Simulation summary

With r2SCAN+D4, we obtain for Mg2CdZn2S5 (#119) a calculated max. energy gap near E_F of 2.855 eV and a calculated ε(lowest unoccupied) − ε(highest occupied) of 2.855 eV. With HISS, we obtain for Ba2IrZnO6 (#225) (remark: not the ground state; doubtful) a calculated max. energy gap near E_F of 2.276 eV. Calculations on a neutral Se monovacancy in K2PdSe2 (#71) (35 atoms/cell) with DFT-HSE06 yield a calculated max. energy gap near E_F of 1.000 eV and a calculated ε(lowest unoccupied) − ε(highest occupied) of 1.000 eV. With BEEF-vdW, we obtain for Mg2NiO3 (#164) a calculated max. energy gap near E_F of 1.537 eV and a calculated ε(lowest unoccupied) − ε(highest occupied) of 1.537 eV. Calculations on Pt substituting for Zn (site 1 of 3) in 6H-ZnS (P63mc) (4.17% Pt) with r2SCAN+rVV10 (remark: doubtful: the moment doesn't fit the electron count, so bands are partly filled on this k-mesh) yield a calculated max. energy gap near E_F of 1.242 eV and a calculated ε(lowest unoccupied) − ε(highest occupied) of 0.000 eV. Measurements on undoped ZnS (6H, P63mc) find a band gap of 3.84 eV. Calculations on a neutral Sn monovacancy (6-fold site) in Sn2Ge3SiN8 (#160) (28 atoms/cell) with DFT-PBEsol yield a calculated max. energy gap near E_F of 0.626 eV and a calculated ε(lowest unoccupied) − ε(highest occupied) of 0.000 eV. With DFT-HSE06, we obtain for a neutral Ba monovacancy in LiBaBi (#129) (24 atoms/cell) a calculated max. energy gap near E_F of 0.825 eV and a calculated ε(lowest unoccupied) − ε(highest occupied) of 0.000 eV. Calculations on a neutral O vacancy (5-fold site) in GdAlO3 (Imma) (40-atom cell) with DFT-HSE06 yield a calculated max. energy gap near E_F of 3.270 eV, a calculated ε(lowest unoccupied) − ε(highest occupied) of 2.179 eV, a total spin magnetic moment of the cell of 56 μ_B and a largest atomic spin magnetic moment of 6.976 μ_B. In the lab, undoped GdAlO3 (Pnma) shows an optical gap of 7.08 eV (host exciton energy). Calculations on Cu-site Zn in BeCu2I4 (#121) (1 of 10 replaced) with DFT-HSE06 yield a calculated max. energy gap near E_F of 1.952 eV, a calculated ε(lowest unoccupied) − ε(highest occupied) of 0.828 eV, a total spin magnetic moment of the cell of 1 μ_B and a largest atomic spin magnetic moment of 0.420 μ_B. With r2SCAN+D3(BJ), we obtain for S-site Cl in ZrSSe (#186) (1 of 8 replaced) (remark: doubtful: the moment doesn't fit the electron count, so bands are partly filled on this k-mesh) a calculated max. energy gap near E_F of 0.713 eV and a calculated ε(lowest unoccupied) − ε(highest occupied) of 0.000 eV. As measured, ZrSSe (P-3m1) has a band gap of 1.46 eV (single crystal, n-type, approximate). Calculations on Se-site S in Rb2SeCl6 (#225) (1 of 4 replaced) with DFT-PBEsol yield a calculated max. energy gap near E_F of 2.279 eV and a calculated ε(lowest unoccupied) − ε(highest occupied) of 2.279 eV. Calculations on Hg-site Tl in zinc-blende HgSe (#216) (1 of 16 replaced) with DFT-HSE06 yield a calculated max. energy gap near E_F of 0.215 eV and a calculated ε(lowest unoccupied) − ε(highest occupied) of 0.000 eV. In experiments on undoped HgSe (F-43m), the band gap is 0.0 eV (zero-gap material). Calculations on Hf substituting for Ti in ilmenite NiTiO3 (R-3) (1 in 8) with DFT-HSE06 (remark: not the ground state) yield a calculated max. energy gap near E_F of 4.094 eV, a calculated ε(lowest unoccupied) − ε(highest occupied) of 4.094 eV, a total spin magnetic moment of the cell of 16 μ_B and a largest atomic spin magnetic moment of 1.742 μ_B. With DFT-HSE06, we obtain for Se-site Cl (site 1 of 2) in Cu2HgSnSSe3 (#8) (1 of 12 replaced) a calculated max. energy gap near E_F of 0.219 eV and a calculated ε(lowest unoccupied) − ε(highest occupied) of 0.000 eV. With DFT-r2SCAN, we obtain for a neutral Pb interstitial in Ba2PbB6O12 (R-3) (42-atom cell) (remark: doubtful) a calculated max. energy gap near E_F of 1.120 eV. With TM, we obtain for Na4Ca2Ge2ICl11 (P1) (far pair) a calculated max. energy gap near E_F of 3.503 eV and a calculated ε(lowest unoccupied) − ε(highest occupied) of 3.503 eV.